{"formula": "CdCr2VO6", "sg": "R3", "xc": "GGA-PBEsol", "volume [Å^3/atom]": 10.2}
{"formula": "HfV₂SiC₄", "sg": "P3m1, no. 156", "case": "at 16 GPa", "xc": "r²SCAN", "volume [Å^3/atom]": 11.2}
{"formula": "sodium beryllium phosphide (NaBeP)", "sg": "P6₃/mmc, no. 194", "xc": "GGA-PBEsol", "volume [Å^3/atom]": 16.8}
{"formula": "cobalt nickel lead germanide (CoNi₃PbGe)", "sg": "P3m1, no. 156", "xc": "GGA-PBEsol", "volume [Å^3/atom]": 13.2}
{"formula": "ordered ZnGe₀.₅Si₀.₅As₂", "sg": "P1, no. 1", "xc": "PET-OMat-S (machine-learned potential)", "volume [Å^3/atom]": 23.1}
{"formula": "Rb₂NbBr₂I₄", "sg": "C2/m, no. 12", "case": "+1.5% uniaxial strain parallel to [100]", "xc": "vdW-DF-cx", "volume [Å^3/atom]": 37.0}
{"formula": "intermetallic CoAu₅", "sg": "P4/mmm, no. 123", "case": "+1.5% equibiaxial strain in (001)", "xc": "GGA-PBEsol", "volume [Å^3/atom]": 16.1}
{"formula": "ordered Mg₀.₂Cd₀.₄Hg₀.₄Se", "sg": "Imm2, no. 44", "xc": "GGA-PBEsol", "remark": "doubtful: it relaxed to a cell whose proportions differ from the given one's by over 8%", "volume [Å^3/atom]": 28.1}
{"formula": "intermetallic PtAg₃Cu₄", "sg": "Pmm2, no. 25", "case": "+1% equibiaxial strain in (100)", "xc": "MACE-MPA-0 (machine-learned potential)", "volume [Å^3/atom]": 14.9}
{"formula": "Sc₂Mo₂BC₂", "sg": "P1, no. 1", "xc": "HSE", "volume [Å^3/atom]": 13.3}
{"formula": "intermetallic La₂Rh₄PtBi₃", "sg": "P-4m2, no. 115", "xc": "HSE", "volume [Å^3/atom]": 21.8}
{"formula": "potassium hexachlorocadmate (K₄CdCl₆)", "sg": "R-3c, no. 167", "case": "-1.5% equibiaxial strain in (0001)", "xc": "r²SCAN", "volume [Å^3/atom]": 28.1, "observed": "unstrained K4CdCl6 (R-3c): volume 28.41 Å³/atom (diffraction)"}